{"formula": "cubic PdZnCr₄O₈", "sg": "#216", "xc": "PBE+U", "highest spin magnetic moment among all atomic sites [μB]": 2.950}
{"formula": "Zr2GeSiO8", "sg": "Cmm2", "xc": "DFT-PBEsol", "cell volume per atom [Å³ per atom]": 10.6}
{"formula": "rutile GeO2", "sg": "P42/mnm", "case": "at 15 GPa", "xc": "DFT-PBE", "cell volume per atom [Å³ per atom]": 9.1, "experimental value": "GeO2 (P42/mnm) at ambient pressure: volume = 9.22 Å³/atom (diffraction)"}
{"formula": "SnZnSe₂", "case": "2D slab", "xc": "SCAN", "remark": "doubtful", "EA [eV]": 3.97}